First-principles data

* beta-WB, uniaxial [010] strain of +2.4%: optB88-vdW mean atomic volume 10.6 A^3/atom [experimental value: unstrained WB (I41/amd): volume = 10.27 Å³/atom (diffraction)]
* Pb3Sb2S4Te2 (space group R-3m): BEEF-vdW mean atomic volume 29.6 A^3/atom
* Hf-Al compound Hf2Al (space group I4/mcm): r²SCAN mean atomic volume 20.2 A^3/atom
* Ta2WSiC4 (space group P3m1), +1.6% (0001) biaxial strain: HSEsol mean atomic volume 12.8 A^3/atom
* Nb-Pt compound NbPt (space group Amm2): r²SCAN mean atomic volume 16.6 A^3/atom
* Ag2HgGeTeSSe2 (space group P1): GGA-PBEsol mean atomic volume 26.1 A^3/atom
* BaNi (space group P63/mmc): HSE03 mean atomic volume 27.4 A^3/atom
* Cu2SnBr6 (space group R-3), at 4 GPa: vdW-DF2 mean atomic volume 26.5 A^3/atom